Computed values

CsCl-type PuRu
functional: DFT-PBE
volume: 19.4 Å³ per atom
measured: volume 19.03 Å³/atom (diffraction)

Re$_{3}$S$_{4}$Cl (P-1, triclinic)
functional: DFT-PBE
formation energy: -0.62 eV per atom

TlEuS$_{2}$ (R-3m, rhombohedral)
functional: DFT (r2SCAN)
shear modulus: 22 GPa
Young's modulus: 56 GPa

NaPb$_{3}$ (Pm-3m, cubic)
functional: DFT-PBE
volume: 30.4 Å³ per atom
measured: volume 29.13 Å³/atom (diffraction)